We ran WC on Zr2TiSnTe8 (P2/m) and found that its density of states within about 0.4 eV of the Fermi level is 0.432 states/eV per atom.
When Ti2CoNiSi2 (Amm2) (-3% biaxial strain in the (010) plane) is calculated with MACE-MPA-0 (machine-learned potential), the volume is 12.7 Å³/atom.
We ran PBEsol on a 2D sheet of NbW2S5Se and found that its density of states within about 0.2 eV of the Fermi level is 0.359 states/eV per atom.
When AlSb (P63/mmc) is calculated with PET-OMAD-S (machine-learned potential), the formation energy is 0.02 eV/atom. Experimentally, AlSb (zincblende, F-43m) has a formation enthalpy of -50.2 kJ/mol (300 K).
When LaLuF6 (#10) is calculated with SevenNet-l3i5 (machine-learned potential), the lowest optical phonon at the zone centre (negative if imaginary) is -72.45 cm⁻¹.
We ran HSE06 on BiSH (#129) and found that its calculated band gap is 0.90 eV.
We ran optB86b-vdW on c-Si and found that its volume is 20.3 Å³/atom. When it is measured, the volume is 20.02 Å³/atom (298 K, diffraction).
We ran PET-OMat-S (machine-learned potential) on LaPd2Ga3 (#191) (remark: without LO-TO splitting) and found that its highest zone-center phonon frequency is 224 cm-1.
When BaCaW2S6 (#123) is calculated with MS2, the calculated band gap is 0.00 eV.
When Ga2GeSiO7 (#8) is calculated with PBE, the volume is 11.5 Å³/atom.
When rutile HfO2 ([100] axis strained uniaxially by -2%) is calculated with PBEsol (remark: without LO-TO splitting), the highest zone-center phonon frequency is 804 cm-1. In the lab, unstrained HfO2 (monoclinic, P21/c) shows a highest zone-centre phonon of 774 cm⁻¹ (highest Raman-active mode, Raman spectroscopy).
We ran PBEsol on LaCu4Ni (#65) (biaxial ε_∥ = -1%, (001) plane) and found that its longest distance from Cu to its first shell of neighbours is 2.517 Å and its strain normal to the (001) plane is 0.865 %.
We ran PET-MAD-S 1.6 (machine-learned potential) on HfZrNbN3 (#156) and found that its lowest optical phonon at the zone centre (negative if imaginary) is 73.70 cm⁻¹.
When HfZr3Mo2N6 (#164) is calculated with PBEsol, the volume is 11.3 Å³/atom.
We ran PET-OMat-S (machine-learned potential) on Zn6GaBi (#166) and found that its volume is 18.9 Å³/atom.
We ran PBEsol on HfZrC2 (#74) and found that its formation energy is -0.98 eV/atom.